Calculations on HfZr3CN2 (space group #44) with HSE03+SOC yield a density of electronic states g(E) within roughly 0.2 eV on either side of the Fermi level of 0.528 states/eV per atom.
With r2SCAN, we obtain for CdHg2ZnS4 (space group R3m) (remark: doubtful) an average lattice thermal conductivity at 300 K of 1.159 W/m-K, a phonon thermal conductivity perpendicular to the c-axis at 300 K of 1.352 W/m-K, a lattice thermal conductivity in the c direction at 300 K of 0.771 W/m-K and a mean κ_lat of the monoisotopic crystal at T = 300 K of 1.170 W/m-K.
With AM05, we obtain for sodium thallium niobium oxide (Na2TlNbO4) (space group #121) (under biaxial strain of -3% in the (001) plane) a static dielectric constant of 26.9.
With r2SCAN, we obtain for NaO2Cl (space group #15) (+0.5% uniaxial deformation along [001]) a static dielectric constant of 4.5.
Calculations on Na2Li4AsSb (space group Pmm2) with PET-MAD-S 1.6 (machine-learned potential) yield an average volume per atom of 20.9 Å3/atom.
With SevenNet-0+D3(BJ) (machine-learned potential), we obtain for HfSn3S3Se5 (space group #156) a K0 of 33 GPa.
Calculations on Li6OTe2 (space group #164) with PBEsol yield a frequency of the lowest Γ-point optical mode (negative values denote imaginary frequencies) of 91.50 1/cm, a mean high-frequency relative permittivity of 6.077, an orientationally averaged refractive index in the long-wavelength limit of 2.465 and a birefringence n∥ − n⊥ relative to the optic axis of 0.105.
When In2S3 (R-3c) is measured, the volume is 21.83 Å³/atom (diffraction). With r2SCAN, we obtain for In2S3 (space group C2/m) an average volume per atom of 23.2 Å3/atom.
Calculations on HfTi2Ru3 (space group P4/mmm) with revTPSS yield a density of electronic states g(E) within roughly 0.2 eV on either side of the Fermi level of 0.240 states/eV per atom.
In the lab, unstrained KAuSe2 (P4/mbm) shows a volume of 27.16 Å³/atom (diffraction). With HISS, we obtain for KAuSe2 (space group P4/mbm) (-1% biaxial strain in the (100) plane) an average volume per atom of 27.9 Å3/atom.
Calculations on intermetallic VPt (space group #123) (under biaxial strain of +3% in the (100) plane) with HSE06 (remark: without LO-TO splitting) yield a highest phonon wavenumber at q = 0 (without LO–TO splitting) of 201 1/cm.
Calculations on Ni2CuIn4 (space group I4/mmm) with SevenNet-l3i5 (machine-learned potential) yield a formation energy from the elements of -0.05 eV per atom.